| crystal | space group | case | functional | remark | result | lab value |
|---|---|---|---|---|---|---|
| monoclinic Pt2SSe3 | No. 6 | Pm order with 33% unlike pairs | LDA | - | density of states N(E) averaged over approximately EF ± 0.4 eV 0.293 states/eV per atom; total-energy difference E − E(ordered P2/m) 2.484 meV/atom | - |
| cubic AuBe | No. 221 | - | PBE | - | formation energy per atom -0.13 eV per atom | - |
| L12 MgAg3 | No. 221 | - | LDA | - | density of states N(E) averaged over approximately EF ± 0.2 eV 0.284 states/eV per atom; avg. Fermi velocity vF 12.62 10⁵ m/s | - |
| Li2PbMgP2O8 | P-3 | +1.6% uniaxial strain along [11-20], other dimensions held | PBE | - | E(ε) − E(0) 1.347 meV/atom; σ_uniaxial (tensile > 0) 2.468 GPa | - |
| WMoO6 | - | sheet | PBE | doubtful | ionization energy 7.96 eV | - |
| orthorhombic BaPbSn2O6 | No. 38 | -1% biaxial strain in the (001) plane | PBE | - | effective mass of electrons 0.23 m_e | - |
| Ni3TeO6 | R3 | +2% biaxial strain in the (0001) plane | PBEsol | - | highest spin magnetic moment among all atomic sites 1.474 Bohr magnetons; E(ε) − E(0) 7.177 meV/atom; mean in-plane normal stress in the tension-positive convention 5.804 GPa | Ni3TeO6 (R3): ordered moment = 1.93 μB (for Ni, taken as equal on the three Ni sites, at 1.5 K, by neutron diffraction, on a powder) |
| monoclinic Sn3GeSi2N8 | No. 6 | at 4 GPa | PET-MAD-S 1.6 (machine-learned potential) | - | cell volume per atom 13.1 Å³/atom | - |
| CoIrTi2CuAl5 | Pm | - | PBEsol | - | density 6.548 g/cc; mean nearest-neighbour distance 2.539 angstrom; lattice parameter a 6.669 angstrom; b-axis lattice constant 2.890 angstrom; c 7.229 angstrom; lattice angle β of the conventional cell 97.02 degrees | - |
| Zr8CoPd2Cd | P4/mmm | - | PBE | - | formation energy per atom -0.32 eV per atom | - |
| rhombohedral CrF3 | No. 167 | +2.4% biaxial strain in the (0001) plane | PBEsol | - | net spin moment 0.75 Bohr magnetons per atom | - |
| phenacite-type Ge3N4 | - | started as P63 | r2SCAN | doubtful: it includes the strain energy of another functional's geometry | formation energy per atom -0.16 eV per atom | Ge3N4 (phase not stated): formation enthalpy = -63 kJ/mol |
| hexagonal CrCuAs | No. 189 | - | PBE | not the ground state | density of states N(E) averaged over approximately EF ± 0.2 eV 0.458 states/eV per atom; spin polarization near the Fermi level 40.31 %; highest spin magnetic moment among all atomic sites 3.461 Bohr magnetons | - |
| monoclinic CoNiGeSi | No. 11 | +2.25% uniaxial strain along [001], other dimensions held | MACE-MPA-0 (machine-learned potential) | - | E(ε) − E(0) 4.270 meV/atom; σ_uniaxial (tensile > 0) 4.796 GPa | - |
| orthorhombic HfZr2VN2 | No. 38 | on the lattice of HfZr2TiN2 | PBEsol | - | mean nearest-neighbour distance 2.156 angstrom; mean distance d_avg of the 3 nearest atoms from the V site 2.072 angstrom | - |
| K2TaBiO6 | P4/mmm | - | PBEsol | - | formation energy per atom -1.92 eV per atom | - |
| hafnon (HfSiO4) | - | - | CHGNet 0.3.0 (machine-learned potential) | - | cell volume per atom 11.0 Å³/atom | volume = 10.73 Å³/atom (diffraction) |
| triclinic CdSnSiGeO7 | No. 1 | -2.4% uniaxial strain along [010] | BLYP | - | calculated minimum vertical band gap 2.530 eV | - |
| tetragonal Cu2CdSnO4 | No. 99 | - | vdW-DF-C09 | doubtful | net spin moment 0.00 Bohr magnetons per atom | - |
| rhombohedral Hf2Zr2C3As | No. 166 | - | PBEsol | - | density 9.566 g/cc; mean nearest-neighbour distance 2.337 angstrom; lattice parameter a 3.361 angstrom; c 34.62 angstrom; mean distance d_avg of the 6 nearest atoms from the As site 2.716 angstrom | - |
| orthorhombic TlBiCr2O6 | No. 25 | on the lattice of TlBiMo2O6 | HSE06 | - | calculated energy gap 0.00 eV | - |
| orthorhombic ZrIrSi2 | No. 31 | - | PBE | - | density 9.008 g/cc; mean nearest-neighbour distance 2.554 angstrom; lattice parameter a 4.030 angstrom; b-axis lattice constant 5.837 angstrom; c 5.322 angstrom; mean distance d_avg of the 15 nearest atoms from the Zr site 3.086 angstrom | - |
| trigonal Cd3SeTe2 | No. 156 | - | GW (G0W0@PBE) | - | calculated minimum vertical band gap 0.985 eV | - |
| SiGe | P3m1 | +2% uniaxial strain along [0001] | GFN1-xTB (tight binding) | without LO-TO splitting | top zone-centre optical mode 429 cm^-1 | Si0.5Ge0.5 (diamond-type random alloy, Fd-3m): highest zone-centre phonon = 490 cm⁻¹ (film, 300 K, Raman scattering) |
| rhombohedral WNbC | No. 160 | on the lattice of WMoC | WC | - | density of states N(E) averaged over approximately EF ± 0.2 eV 0.574 states/eV per atom; avg. Fermi velocity vF 5.489 10⁵ m/s | - |
| tetragonal HfTiO4 | No. 115 | - | BLYP | doubtful | effective mass of electrons 1.06 m_e | - |
| rhombohedral Sc6InN7 | No. 166 | +3% biaxial strain in the (0001) plane | MACE-MPA-0 (machine-learned potential) | - | E(ε) − E(0) 28.44 meV/atom; mean in-plane normal stress in the tension-positive convention 12.40 GPa | - |
| Au | - | at 5 GPa | PBEsol | - | lattice parameter a 4.046 angstrom; density 19.75 g/cc; mean nearest-neighbour distance 2.861 angstrom; shortest Au–neighbor distance in the first coordination shell 2.861 angstrom; maximum distance from Au to its first-shell neighbors 2.861 angstrom; ΔV/V -2.594 % | Au (Fm-3m) at ambient pressure: density = 19.32 g/cm³ (cast); Au (face-centered cubic, Fm-3m) at ambient pressure: a = 4.07 Å (293 K, printed as angstrom, possibly old kX scale) |
| GaN | - | at 16 GPa | GW (G0W0@PBEsol) | - | calculated energy gap 3.73 eV | GaN (hexagonal, P63mc) at ambient pressure: band gap = 3.5 eV (0 K) |
| orthorhombic NbSn3Se8 | No. 65 | at 1 GPa | PBEsol | doubtful: the cells may differ in a second way, such as a distortion that only some of them made, so their differences needn't come from the stated change | mean distance d_avg of the 8 nearest atoms from the Nb site 2.628 angstrom | - |
| monoclinic CrNbS2Se2 | No. 10 | +2.4% uniaxial strain along [010], other dimensions held | rev-vdW-DF2 | - | mean nearest-neighbour distance 2.439 angstrom; shortest Se–neighbor distance in the first coordination shell 2.509 angstrom; maximum distance from Se to its first-shell neighbors 2.608 angstrom | - |
| monoclinic InAlSb2 | No. 8 | -0.75% biaxial strain in the (010) plane | PET-MAD-S 1.6 (machine-learned potential) | - | cell volume per atom 31.8 Å³/atom | - |